Computed values

| Formula | Space group | Case | Method | Remark | Volume [Å3/atom] | expt. |
|---|---|---|---|---|---|---|
| Hf2Ni4ZnAl | P-3m1 | - | SevenNet-0 (machine-learned potential) | - | 14.4 | - |
| cubic intermetallic LiMg2La | Fm-3m, no. 225 | - | PBEsol | - | 25.6 | - |
| monoclinic InGaCl6 (indium gallium chloride) | C2, no. 5 | - | LDA | - | 23.0 | - |
| cubic intermetallic NbCoCu4 | F-43m, no. 216 | - | HSE06 | - | 12.4 | - |
| orthorhombic intermetallic PtIrCu2Al2 | Fmm2, no. 42 | - | r²SCAN | - | 14.4 | - |
| W2SnS6 | P3m1 | - | r2SCAN+D3(BJ) | - | 19.4 | - |
| Ga2Al2BAs5 | Cm | Cm order with 53% unlike pairs | r²SCAN | - | 20.8 | - |
| trigonal Pb3SeTe2 | P-3m1, no. 164 | - | optPBE-vdW | - | 34.0 | - |
| orthorhombic MnCoB2 (manganese cobalt boride) | Pmc21, no. 26 | at 6 GPa | MACE-MPA-0 (machine-learned potential) | - | 7.7 | - |
| rhombohedral Sb2Se2Te | R3m, no. 160 | - | HSE06+D3 | - | 28.5 | volume = 28.79 Å³/atom (diffraction) |
| hexagonal Ni2Mo3O8 (nickel molybdenum oxide) | P63mc, no. 186 | -1% uniaxial strain along [0001] | r²SCAN | doubtful: a label or description may not fit the structure that was computed | 11.1 | - |
| tetragonal intermetallic Ti5Ru3 | P4/mmm, no. 123 | +1.6% biaxial strain in the (100) plane | PBEsol | - | 14.9 | - |